Simulation summary

r2SCAN gives IrCo2 (space group Fd-3m) a C44 of 117.8 GPa, a largest local spin magnetic moment μ_spin of 2.102 Bohr magnetons, a Poisson's ratio νH in the Hill approximation of 0.325, a longitudinal sound speed in the polycrystalline material of 5.347 km/s, a speed of sound (shear waves, polycrystal) of 2.721 km/s and a ΘD (elastic) of 395.2 K.
SevenNet-0 (machine-learned potential) gives Mg4ZnS4Se (space group #160) a softest optical mode frequency at q = 0 (negative if unstable) of 45.10 cm⁻¹.
HSE06 predicts that CoNi4Al5 (space group #156) (at 8 GPa) has a theoretical energy gap of 0.0 eV.
r2SCAN predicts that Ga4Al2PSb5 (space group P3m1) (+2.25% uniaxial strain along [1-100]) has a strain energy per atom of 4.053 meV/atom and a uniaxial stress σ (positive in tension) of 2.081 GPa.
r2SCAN+D3(BJ) predicts that C4H12Ge (space group Pnma) has a harmonic average of the effective mass of holes over crystal directions of 2.281 m_0.
SevenNet-0+D3(BJ) (machine-learned potential) predicts that CuS2C2O6F6 (space group #2) (-0.5% uniaxial strain along [010]) has a strain energy per atom of 0.025 meV/atom and a uniaxial stress σ (positive in tension) of -0.131 GPa.
MEAM (force field) gives Co3Ni (space group #194) (-2.4% uniaxial strain along [1-100]) a strain energy per atom of 5.655 meV/atom and a uniaxial stress σ (positive in tension) of -6.907 GPa.
LDA predicts that Y2Zn17 (space group #166) has an average volume per atom of 14 A^3/atom. In experiments on Y2Zn17 (R-3m), the volume is 16.07 Å³/atom (diffraction).
r2SCAN predicts that Sr3PtAl2InSi2 (space group #38) has a crystal density of 5.422 g/cm^3, a mean nearest-neighbour (NN) spacing of 2.890 Å, an a of 4.563 Å, a cell length b of 12.40 Å, a length of lattice vector c of 7.390 Å and a Si-site bond length averaged over the 9 nearest neighbours of 3.059 Å.
PBEsol predicts that K2LiAs (space group #63) has a softest optical mode frequency at q = 0 (negative if unstable) of 69.48 cm⁻¹.
optPBE-vdW gives Pt3NiZn (space group #63) (spins ferromagnetic) a net magnetic moment μ of 0.2 μ_B/atom.
TASK gives A-type La2O3 (+1.2% shear strain between [0001] and [1-100]) (remark: doubtful) a harmonic average of the effective mass of holes over crystal directions of 1.996 m_0.
SevenNet-l3i5 (machine-learned potential) gives Y2Mn3CoSi4 (space group #115) a compression modulus of 131 GPa.
PET-OMat-S (machine-learned potential) predicts that YAl3B2N6 (space group P3m1) (at 10 GPa) has an average volume per atom of 10 A^3/atom.
PBEsol gives MnNi10 (space group #12) an average volume per atom of 11 A^3/atom.
HSE06 gives V2WSi6 (space group C222) (remark: without LO-TO splitting) a highest Γ-point phonon frequency of 471 cm⁻¹.
r2SCAN+rVV10 predicts that HRhS2 (space group #31) (+0.8% biaxial strain in the (010) plane) has an average volume per atom of 16 A^3/atom.
PET-OMat-S (machine-learned potential) predicts that NiCoPd3Al (space group #187) has a compression modulus of 158 GPa.
r2SCAN predicts that K4NiPdS4 (space group #12) (-2.4% biaxial strain in the (001) plane) has an average volume per atom of 23 A^3/atom.
vdW-DF3-opt2 gives CdH2 (space group #60) an average volume per atom of 12 A^3/atom.
r2SCAN predicts that KBe4As3 (space group #123) has an average volume per atom of 17 A^3/atom.
HSE06 gives magnesioferrite (MgFe2O4) (remark: not the ground state) a largest local spin magnetic moment μ_spin of 4.224 Bohr magnetons. In the lab, MgFe2O4 (Fd-3m) shows an ordered moment of 3.89 μB (spinel, for Fe, Fe3+ on tetrahedral A site, 14 mol% Mg on A sites, neutron diffraction).
r2SCAN+D3(BJ) gives Nb2Re2S7Te (space group #6) (+1% uniaxial strain along [010]) a theoretical direct band gap of 1.131 eV.
r2SCAN+D3(BJ) gives C12H14N2O2Se4 (space group P21/c) a CBM effective mass of 2.13 m_0.
r2SCAN-L gives Fe4PdPtB4 (space group #83) (no spin) an average volume per atom of 9 A^3/atom.
LDA predicts that Fe6GaTl (space group P4/mmm) (+0.75% biaxial strain in the (001) plane) has a strain energy per atom of 0.550 meV/atom and an avg. in-plane stress (+ = tension) of 0.969 GPa.
HSE06 gives Ba3Sc4O9 (space group #148) (remark: doubtful: it includes the strain energy of another functional's geometry) a formation energy of -3.4 eV/atom.
r2SCAN gives Hf5ZrSn2Ge (space group #38) (+1.2% uniaxial strain along [010]) an average volume per atom of 21 A^3/atom.
rev-vdW-DF2 predicts that Sn3S3Se2Te (space group P3m1) (+0.8% biaxial strain in the (0001) plane) has an average volume per atom of 26 A^3/atom.
LAK predicts that Zr3Si2GeN8 (space group #8) (at 10 GPa) has a harmonic average of the effective mass of holes over crystal directions of 0.833 m_0.
r2SCAN gives SrCoPdO6 (space group #149) a mean density of states in a window of roughly ±0.4 eV centred on EF of 0.462 states/eV per atom, a spin polarisation near the Fermi level of -83.87 % and a largest local spin magnetic moment μ_spin of 1.202 Bohr magnetons.
PBEsol+SOC gives Pt2NiPdGe2 (space group #115) a mean density of states in a window of roughly ±0.2 eV centred on EF of 0.188 states/eV per atom.